Computed values

triclinic Fe$_{3}$O(BO$_{3}$)$_{2}$ (P$\bar{1}$, No. 2) by r2SCAN+U -> largest atom-resolved magnetic moment 3.67 μ_B, saturation magnetic polarisation J$_{s}$ 0.00 T, energy of the lowest non-ferromagnetic order relative to the ferromagnetic state -150.5 meV per magnetic atom
Heusler Co$_{2}$NbGa by r²SCAN -> largest atom-resolved magnetic moment 1.18 μ_B, saturation magnetic polarisation J$_{s}$ 0.45 T, modulus of the electron spin polarization P(E$_{F}$) 100 %, energy of the lowest non-ferromagnetic order relative to the ferromagnetic state 121 meV per magnetic atom [lab value: saturation moment per atom = 0.4525 μB (5 K, SQUID magnetometry)]
orthorhombic K$_{4}$Cu$_{4}$Fe$_{3}$S$_{8}$ (potassium copper iron sulfide) (I222, No. 23) by r²SCAN -> largest atom-resolved magnetic moment 3.36 μ_B, saturation magnetic polarisation J$_{s}$ 0.12 T, energy of the lowest non-ferromagnetic order relative to the ferromagnetic state -150 meV per magnetic atom
Hg-1234 (Ba$_{2}$Ca$_{3}$Cu$_{4}$HgO$_{10}$) by r²SCAN -> largest atom-resolved magnetic moment 0.47 μ_B, saturation magnetic polarisation J$_{s}$ 0.00 T, energy of the lowest non-ferromagnetic order relative to the ferromagnetic state -40 meV per magnetic atom
1T-LiTiSe$_{2}$ (P$\bar{3}$m1, No. 164) by r2SCAN+rVV10 (remark: the magnetic order is undecided) -> largest atom-resolved magnetic moment 0.81 μ_B, saturation magnetic polarisation J$_{s}$ 0.16 T, energy of the lowest non-ferromagnetic order relative to the ferromagnetic state 2 meV per magnetic atom
orthorhombic Tl$_{2}$MnO$_{4}$ (thallium manganese oxide) (Fddd, No. 70) by r2SCAN+rVV10 -> largest atom-resolved magnetic moment 0.92 μ_B, saturation magnetic polarisation J$_{s}$ 0.10 T, modulus of the electron spin polarization P(E$_{F}$) 100 %, energy of the lowest non-ferromagnetic order relative to the ferromagnetic state 17.3 meV per magnetic atom
hexagonal U$_{2}$FeP$_{2}$ (uranium iron phosphide) (P6$_{3}$/mmc, No. 194) by GGA-PBE -> largest atom-resolved magnetic moment 1.32 μ_B, saturation magnetic polarisation J$_{s}$ 0.00 T, modulus of the electron spin polarization P(E$_{F}$) 0.0 %
triclinic Ag$_{2}$Ga$_{3}$Cl$_{13}$ (silver gallium chloride) (P1, No. 1) by r2SCAN+rVV10 -> largest atom-resolved magnetic moment 0.37 μ_B, saturation magnetic polarisation J$_{s}$ 0.00 T, energy of the lowest non-ferromagnetic order relative to the ferromagnetic state -2 meV per magnetic atom
monoclinic TiTcO$_{4}$ (titanium technetium oxide) (P2$_{1}$/c, No. 14) by r2SCAN+U -> largest atom-resolved magnetic moment 1.59 μ_B, saturation magnetic polarisation J$_{s}$ 0.00 T, energy of the lowest non-ferromagnetic order relative to the ferromagnetic state -114 meV per magnetic atom
orthorhombic CdCoMnSe$_{4}$ (cadmium cobalt manganese selenide) (Imma, No. 74) by r²SCAN -> largest atom-resolved magnetic moment 3.90 μ_B, saturation magnetic polarisation J$_{s}$ 0.31 T, modulus of the electron spin polarization P(E$_{F}$) 100 %, energy of the lowest non-ferromagnetic order relative to the ferromagnetic state 9 meV per magnetic atom
orthorhombic MnPdAs (manganese palladium arsenide) (Pnma, No. 62) by r²SCAN -> largest atom-resolved magnetic moment 4.08 μ_B, saturation magnetic polarisation J$_{s}$ 0.97 T, modulus of the electron spin polarization P(E$_{F}$) 89 %
monoclinic RbCoCl$_{4}$ (rubidium cobalt chloride) (C2/c, No. 15) by r2SCAN+U+rVV10 -> largest atom-resolved magnetic moment 2.14 μ_B, saturation magnetic polarisation J$_{s}$ 0.16 T, energy of the lowest non-ferromagnetic order relative to the ferromagnetic state 1.2 meV per magnetic atom